Calculated properties

Within r2SCAN meta-GGA, YPO4 in Cmcm is found to have a computed bandgap of 5.2 eV. Measurements on YPO4 (I41/amd) find an optical gap of 8.55 eV (powder, 7 K, exciton peak in VUV luminescence excitation spectrum).
TiVFe2Ru4 in P4/mmm was studied in r2SCAN meta-GGA, where its computed bandgap equals 0.0 eV.
Within HSE06 hybrid DFT, ordered Cs0.4K0.2Li0.4I in C2/m is found to have a computed bandgap of 4.8 eV.
Within HSE06 hybrid DFT, InAuZn2O4 in R3m is found to have a computed bandgap of 1.2 eV.
Within r2SCAN meta-GGA, CoFe3Ta2 in P63/mmc is found to have a computed bandgap of 0.0 eV.
CsRbSrSi4 in R3 was studied in HSE06 hybrid DFT, where its computed bandgap equals 2.1 eV.
V9Co3Ni4B18N18Cl32 in Cm was studied in HSE06 hybrid DFT, where its computed bandgap equals 2.3 eV.
MgB50C2 in P222 was studied in HSE06 hybrid DFT, where its computed bandgap equals 1.0 eV.
AlPO4 in P42/mmc was studied in HSE06 hybrid DFT, where its computed bandgap equals 5.0 eV. When AlPO4 (phase not stated) is measured, the optical gap is 8.1 eV.
Within HSE06 hybrid DFT, SrCaS2 in Fd-3m is found to have a computed bandgap of 3.4 eV.
Within HSE06 hybrid DFT, GeTc2O6 in P-31m is found to have a computed bandgap of 3.0 eV.
Within r2SCAN+rVV10, TeO2 in P212121 is found to have a computed bandgap of 3.4 eV. Experiment gives TeO2 (P41212) an optical gap of 3.5 eV.
Within r2SCAN meta-GGA, CoBe3O in P-4m2 (no spin) is found to have a computed bandgap of 0.0 eV.
Within r2SCAN meta-GGA, LiK2AsF6 in Pmmn is found to have a computed bandgap of 5.5 eV.
α-In2Se3 in P63mc was studied in HSE06 hybrid DFT, where its computed bandgap equals 1.3 eV. When In2Se3 (phase not stated) is measured, the band gap is 1.3 eV (indirect, bulk).
Within r2SCAN+rVV10, ZrBi2O5 in P21/c is found to have a computed bandgap of 3.4 eV.
InRuCaGe2 in P42/mmc was studied in r2SCAN meta-GGA, where its computed bandgap equals 0.0 eV.
Within HSE06 hybrid DFT, CaCl2F8 in C2/m is found to have a computed bandgap of 5.1 eV.
Within r2SCAN+U+rVV10, ZnSb3O5F in Cc is found to have a computed bandgap of 2.5 eV.
Ga8Pd3Fe3Li2 in Pm-3m was studied in r2SCAN meta-GGA, where its computed bandgap equals 0.0 eV.
Be4Mg3P4S in R-3m was studied in r2SCAN+rVV10, where its computed bandgap equals 1.5 eV.
NiCaGe2O6 in C2/c was studied in HSE06 hybrid DFT, where its computed bandgap equals 4.3 eV.
Within r2SCAN meta-GGA, GaSc2O4 in R3m is found to have a computed bandgap of 3.1 eV.
CuHgO2 in I41/a was studied in HSE06 hybrid DFT, where its computed bandgap equals 2.1 eV.